Calculated properties

DFT-PBEsol predicts that zinc-blende MgSe (space group F-43m, No. 216) (-0.8% isotropic strain within the (001) plane) has a cell volume per atom of 26.0 Å3/atom.
GFN1-xTB (tight binding) gives In4P2AsSb (space group P3m1) (at 2 GPa) a cell volume per atom of 27.7 Å3/atom.
rev-vdW-DF2 predicts that Rb2PdBr4 (space group I4/mmm) has a cell volume per atom of 36.4 Å3/atom.
SCAN+rVV10 predicts that Al3As2Sb (space group Imm2) (+3% biaxial strain in the (010) plane) has a cell volume per atom of 25.8 Å3/atom.
DFT-HSE06 predicts that WPt3 (space group Pm-3m, No. 221) has a cell volume per atom of 15.2 Å3/atom.
DFT-HSE06 predicts that MgYAu2 (space group P4/mmm, No. 123) has a cell volume per atom of 20.6 Å3/atom.
mBEEF predicts that PtCu2In (space group I-4m2, No. 119) has a cell volume per atom of 14.4 Å3/atom.
PET-OMat-S (machine-learned potential) predicts that Zn3Al (space group Imm2, No. 44) has a cell volume per atom of 15.7 Å3/atom.
DFT-PBEsol predicts that K2Na2SiO4 (space group C2/m, No. 12) has a cell volume per atom of 13.6 Å3/atom.
PET-OMat-S (machine-learned potential) predicts that Pt7Ni2 (space group P-31m, No. 162) (at 2.5 GPa) has a cell volume per atom of 14.6 Å3/atom.
DFT-r2SCAN gives BaNiAs2 (space group Cmcm, No. 63) a cell volume per atom of 21.6 Å3/atom.
DFT-PBEsol predicts that Al2BP3 (space group Imm2) (+2.25% biaxial strain in the (001) plane) has a cell volume per atom of 17.6 Å3/atom.
DFT (LDA) predicts that HfZrPtSe6 (space group P3m1, No. 156) has a cell volume per atom of 22.2 Å3/atom.
DFT-PBEsol predicts that Ag2Tl (space group Cm, No. 8) has a cell volume per atom of 20.1 Å3/atom.
CHGNet 0.3.0 (machine-learned potential) gives CsPbO6I (space group P312, No. 149) (at 10 GPa) a cell volume per atom of 16.3 Å3/atom.
DFT-PBEsol predicts that ZnMoN2 (space group P63mc, No. 186) (+3% isotropic strain within the (10-10) plane) has a cell volume per atom of 10.8 Å3/atom.
In the lab, CsCl (Pm-3m) shows a volume of 34.84 Å³/atom (diffraction). DFT-PBEsol predicts that CsCl (space group P63/mmc, No. 194) has a cell volume per atom of 40.7 Å3/atom.
PET-OMAD-S (machine-learned potential) gives ScInN2 (space group R-3m) (at 15 GPa) a cell volume per atom of 11.1 Å3/atom.
HISS gives ZrTi2Pd3Zn6 (space group Imm2, No. 44) a cell volume per atom of 15.1 Å3/atom.
rVV10 predicts that 1T-HfSe2 (-1.6% [1-100] uniaxial strain) has a cell volume per atom of 25.5 Å3/atom.
DFT-PBEsol predicts that BaInGa3 (space group I-4m2, No. 119) (+3% isotropic strain within the (001) plane) has a cell volume per atom of 24.3 Å3/atom.
DFT-r2SCAN predicts that Sc3Se2S2 (space group C2/m, No. 12) has a cell volume per atom of 21.3 Å3/atom.
DFT-r2SCAN predicts that MoNiAl2 (space group P4mm, No. 99) has a cell volume per atom of 14.0 Å3/atom.
In the lab, Ga2Se3 (Cc) shows a volume of 24.56 Å³/atom (diffraction). DFT-r2SCAN predicts that Ga2Se3 (space group I41md) has a cell volume per atom of 28.2 Å3/atom.